Calculated properties

When SnCdAg2S4 (Pm, #6) (+4.5% uniaxial deformation along [100], cell otherwise fixed) is calculated with r2SCAN+rVV10, the strain-induced change in total energy is 12.78 meV atom⁻¹ and the uniaxial stress (tension positive) is 3.652 GPa.

In experiments on unstrained GaSe (P63/mmc), the volume is 24.13 Å³/atom (diffraction). We ran MACE-MPA-0+D3(BJ) (machine-learned potential) on γ-GaSe (R3m, #160) (uniaxial [1-100] strain of +2.4%) and found that its average volume per atom is 24.9 Å^3/atom.

We ran DFT-r2SCAN on Cu5Co (P4/mmm, #123) (uniaxial [001] strain of +2.25%) and found that its electronic density of states near the Fermi level (within about 0.2 eV) is 0.391 states/eV per atom, its spin polarisation in the vicinity of the Fermi level is -31.71 %, its maximum local spin moment is 1.959 Bohr magnetons, its strain-induced change in total energy is 2.120 meV atom⁻¹ and its uniaxial stress (tension positive) is 2.812 GPa.

We ran SG4 on Rb2KTeH (P4/mmm) (+1% uniaxial strain along [100]) and found that its min. optical phonon freq. at Γ (imag. as negative) is 38.72 1/cm, its direction-averaged optical dielectric constant is 4.040 and its static refractive index n(0) averaged over directions is 2.010.

We ran DFT-PBEsol on TiNb2Co (Imm2) and found that its average volume per atom is 15.2 Å^3/atom.

When Ag2Ba2Se3 (C2/m, #12) is calculated with DFT-PBEsol, the calculated bandgap energy is 1.06 eV.

We ran DFT-r2SCAN on Au4MnHf (P4/mmm, #123) (16 GPa) and found that its total magnetic moment per atom is 0.68 μ_B/atom.

We ran r2SCAN+SOC on MoHf2SiC4 (P3m1, #156) (uniaxial [1-100] strain of +2.25%) and found that its electronic density of states near the Fermi level (within about 0.2 eV) is 0.277 states/eV per atom.

We ran PET-OMat-S+D3(BJ) (machine-learned potential) on Al6As5Sb (P3m1, #156) and found that its E_form is -0.33 eV/atom.

We ran DFT-HSE06 on Al4CuPtY2 (Amm2, #38) and found that its calculated bandgap energy is 0.00 eV.

When Mg4GeTe3S2 (Cm, #8) is calculated with LAK (remark: doubtful: it includes the strain energy of another functional's geometry), the E_form is -0.83 eV/atom.

We ran GFN1-xTB (tight binding) on B4P2AsSb (Amm2) and found that its min. optical phonon freq. at Γ (imag. as negative) is 94.53 1/cm.

We ran HSE06+BSE on MgBa2B2O6 (R-3m, #166) and found that its ground-state direct-exciton binding energy is 0.687 eV and its refractive index n at 589 nm with electron-hole interaction is 1.899.

We ran DFT-HSE06 on GaIn2AsPSb (Cm, #8) (+2.25% [100]/[010] shear strain) and found that its calculated bandgap energy is 0.45 eV.

We ran DFT (LDA) on In3AlAs2Bi2 (Fmm2, #42) and found that its average volume per atom is 30.1 Å^3/atom.

We ran DFT-HSE06 on TaNbMo (I4/mmm) and found that its electronic density of states near the Fermi level (within about 0.4 eV) is 0.780 states/eV per atom, its maximum phonon frequency at Γ (simulation cell) is 248.9 1/cm and its enthalpy of mixing ΔH_mix from the P4/mmm end members TaMo2 and TaNb2 is 18.55 meV atom⁻¹.

We ran HSE03 on AgCrHf (P4/nmm, #129) (lattice parameters set to HfNbAg values) and found that its electronic density of states near the Fermi level (within about 0.2 eV) is 0.711 states/eV per atom.

When Sn3Si5Ge8 (R3m, #160) is calculated with PET-OMAD-S (machine-learned potential), the C44 is 26.79 GPa, the isotropic Poisson ratio (VRH) is 0.286, the Vickers hardness (empirical model) is 4.745 GPa, the polycrystalline longitudinal elastic wave velocity v_l is 4.725 km s⁻¹, the polycrystalline transverse sound velocity is 2.586 km s⁻¹ and the Debye temperature from elastic constants is 298.5 K.

When Ni2SiO4 (Fd-3m, #227) (under biaxial strain of -0.8% in the (110) plane) is calculated with DFT-HSE06, the total magnetic moment per atom is 0.57 μ_B/atom.

When Pt2SeS (Fmmm, #69) (uniaxial [100] strain of -1.5%) is calculated with OFR2, the average volume per atom is 19.8 Å^3/atom.

When K2NiF4-type ZrBa2O4 is calculated with DFT-r2SCAN (remark: without LO-TO splitting), the maximum zone-center phonon frequency (no LO-TO splitting) is 533 1/cm.

Experiment gives CuBS2 (I-42d) an optical gap of 3.61 eV (at an unstated temperature, by diffuse reflectance, on a powder). When CuBS2 (I-42d) is calculated with DFT-HSE06, the calculated bandgap energy is 2.79 eV.

When HfZrTa2V4Ge4 (I4mm) is calculated with DFT-r2SCAN, the crystal density is 9.842 g/cm³, the average nearest-neighbour interatomic distance is 2.608 Å, the length of lattice vector a is 5.142 Å, the unit-cell parameter c is 14.37 Å, the mean bond length at the Hf site for 5-fold coordination is 2.703 Å and the mean bond length at the Zr site for 5-fold coordination is 2.705 Å.

When ZnAgPdPt (Pmmm, #47) is calculated with HSEsol, the average volume per atom is 14.8 Å^3/atom.

We ran DFT-HSE06 on TaCs2SBr5 (I4mm, #107) and found that its calculated direct gap E_g,dir is 2.952 eV.

We ran BLYP on ZnBeSi2Sb2P2 (C2, #5) and found that its average volume per atom is 23.2 Å^3/atom.

When Sn6SiO8 (F-43m, #216) is calculated with DFT-r2SCAN, the electron effective mass m* is 0.46 m_0.

Experiment gives PbAl2O4 (P1) a volume of 14.14 Å³/atom (diffraction). We ran DFT (LDA) on PbAl2O4 (P6322) and found that its average volume per atom is 13.6 Å^3/atom.

When HgCdSSe (R3m) is calculated with DFT (LDA), the min. optical phonon freq. at Γ (imag. as negative) is 27.72 1/cm.

When Ga2CuIr2FeTi2 (P-4m2, #115) is calculated with DFT-r2SCAN, the average volume per atom is 13.6 Å^3/atom.

We ran DFT-r2SCAN on Ba2AlNbO6 (Fm-3m) (+2% uniaxial strain along [111]) and found that its static ε_r is 31.6.

We ran PET-OMat-S (machine-learned potential) on BaSrNb2O6 (Fm-3m) (at 7.5 GPa) (remark: without LO-TO splitting) and found that its maximum zone-center phonon frequency (no LO-TO splitting) is 800 1/cm.